Computed values

| Compound | Symmetry | Functional | Result | lab value |
|---|---|---|---|---|
| YLi5 | P6/mmm | DFT (PBEsol) | ρλ figure of merit for c-axis transport 10.88 10⁻¹⁶ Ω m² | - |
| LaAuGe | P6<sub>3</sub>mc | DFT (PBEsol) | density ρ 9.841 g/cm^3; average nearest-neighbour interatomic distance 2.780 angstrom; unit-cell parameter a 4.477 angstrom; c 7.941 angstrom; mean bond length between the La site and its 14 nearest neighbours 3.364 angstrom | a = 4.462, c = 8.161 Å (diffraction) |